Calculated properties

With HSE06, we obtain for C49-titanium disilicide (remark: without LO-TO splitting) a highest Γ-point phonon frequency of 476 cm^-1.
Calculations on SrBi2S4 (space group R-3m, No. 166) with r2SCAN+rVV10 (remark: without LO-TO splitting) yield a highest Γ-point phonon frequency of 270 cm^-1.
Calculations on HgSnSe (space group Cmme, No. 67) (ε_biax = +2% in the (001) plane, all other strains zero) with r2SCAN+rVV10 (remark: without LO-TO splitting) yield a highest Γ-point phonon frequency of 155 cm^-1.
Calculations on ZrTiSnS6 (space group P3m1) (+1% uniaxial strain along [11-20]) with HSE06+D3(BJ) (remark: without LO-TO splitting) yield a highest Γ-point phonon frequency of 390 cm^-1.
With HSE06+D3, we obtain for CaMgBiCl (space group R-3m) (remark: without LO-TO splitting) a highest Γ-point phonon frequency of 256 cm^-1.
Calculations on HfV2Rh9 (space group P-3m1) (+1.6% biaxial strain in the (0001) plane) with PBEsol (remark: without LO-TO splitting) yield a highest Γ-point phonon frequency of 258 cm^-1.
With PET-OMAD-S (machine-learned potential), we obtain for LaInAlGe2 (space group P3m1) (remark: without LO-TO splitting) a highest Γ-point phonon frequency of 230 cm^-1.
Calculations on lead(II) bromide (space group P4_2/mnm, No. 136) with r²SCAN (remark: without LO-TO splitting) yield a highest Γ-point phonon frequency of 150 cm^-1.
Calculations on GaSb3SeTe5 (space group Pm) with r2SCAN+rVV10 (remark: without LO-TO splitting) yield a highest Γ-point phonon frequency of 187 cm^-1.
Calculations on In2GaAl2P5 (space group R3m, No. 160) (at a pressure of 1 GPa) with PET-OMat-S (machine-learned potential) (remark: without LO-TO splitting) yield a highest Γ-point phonon frequency of 451 cm^-1.
With BEEF-vdW, we obtain for AlSBr (space group Pmn2_1, No. 31) (fixed GaSBr cell) (remark: without LO-TO splitting) a highest Γ-point phonon frequency of 462 cm^-1.
With PBEsol, we obtain for PbHg4Se5 (space group I-4m2) (remark: without LO-TO splitting) a highest Γ-point phonon frequency of 164 cm^-1.
With PBEsol, we obtain for germanium diselenide (space group P4_12_12, No. 92) (remark: without LO-TO splitting) a highest Γ-point phonon frequency of 297 cm^-1.
With r²SCAN, we obtain for Sr2PdSe (space group R-3m, No. 166) (remark: without LO-TO splitting) a highest Γ-point phonon frequency of 160 cm^-1.
With HSE06, we obtain for Al2SeS (space group P2/m, No. 10) (remark: without LO-TO splitting) a highest Γ-point phonon frequency of 482 cm^-1.
With PBEsol, we obtain for Sr2NiCuSb2 (space group P-6m2, No. 187) (remark: without LO-TO splitting) a highest Γ-point phonon frequency of 215 cm^-1.
With r2SCAN+D3(BJ), we obtain for titanium monofluoride (space group R-3m, No. 166) (remark: without LO-TO splitting) a highest Γ-point phonon frequency of 541 cm^-1.
Calculations on TiWSi (space group Pnma) with r²SCAN (remark: without LO-TO splitting) yield a highest Γ-point phonon frequency of 460 cm^-1.
With r²SCAN, we obtain for B7N4P3 (space group I-4m2, No. 119) (remark: without LO-TO splitting) a highest Γ-point phonon frequency of 1075 cm^-1.
With r2SCAN+D3(BJ)-ATM, we obtain for Ca2ThS4 (space group Cmmm) (-4.5% uniaxial strain along [001]) (remark: without LO-TO splitting) a highest Γ-point phonon frequency of 294 cm^-1.
With r²SCAN, we obtain for Hf2Mn3Ga (space group R-3m, No. 166) (ε_biax = +1% in the (0001) plane, all other strains zero) (remark: without LO-TO splitting) a highest Γ-point phonon frequency of 339 cm^-1.
With PBEsol, we obtain for AlCu (space group P6/mmm) (+2.4% uniaxial strain along [1-100], other dimensions held) (remark: without LO-TO splitting) a highest Γ-point phonon frequency of 352 cm^-1.
With PBEsol, we obtain for Ra2ZnSeO6 (space group Fm-3m, No. 225) (fixed Ra2ZnTeO6 cell) (remark: without LO-TO splitting) a highest Γ-point phonon frequency of 530 cm^-1.
Calculations on YCuSnSe2S (space group Cc) (+2.4% biaxial strain in the (100) plane) with r²SCAN (remark: without LO-TO splitting) yield a highest Γ-point phonon frequency of 269 cm^-1.
With PET-OMat-S+D3(BJ) (machine-learned potential), we obtain for MgSnO2 (space group I4mm, No. 107) (under biaxial strain of +1% in the (100) plane) (remark: without LO-TO splitting) a highest Γ-point phonon frequency of 569 cm^-1.
With PBEsol, we obtain for hexagonal lithium peroxide (under uniaxial strain of -1% in the [11-20] direction) (remark: without LO-TO splitting) a highest Γ-point phonon frequency of 829 cm^-1. Measurements on unstrained LiO (P63/mmc) find a highest zone-centre phonon of 790 cm⁻¹ (powder, Raman).
Calculations on HfCuSn (space group P6_3mc, No. 186) with PET-OMat-S (machine-learned potential) (remark: without LO-TO splitting) yield a highest Γ-point phonon frequency of 197 cm^-1.
With PBEsol, we obtain for VRuCoSi3 (space group R3m, No. 160) (under biaxial strain of -2% in the (0001) plane) (remark: without LO-TO splitting) a highest Γ-point phonon frequency of 383 cm^-1.
With PET-OMat-S (machine-learned potential), we obtain for ZnAu2Sn (space group Fm-3m, No. 225) (remark: without LO-TO splitting) a highest Γ-point phonon frequency of 89 cm^-1.
Calculations on Ta2MoSi2 (space group P4/mbm, No. 127) with PBEsol (remark: without LO-TO splitting) yield a highest Γ-point phonon frequency of 476 cm^-1.
Calculations on CuAsTe (space group Pmn2_1, No. 31) with PBEsol (remark: without LO-TO splitting) yield a highest Γ-point phonon frequency of 207 cm^-1.
With rVV10, we obtain for BiSeBr (space group P21/m) (+2.25% shear strain between [010] and [100]) (remark: without LO-TO splitting) a highest Γ-point phonon frequency of 171 cm^-1. In experiments on BiSeBr (Pnma), the highest zone-centre phonon is 180 cm⁻¹ (film, Raman).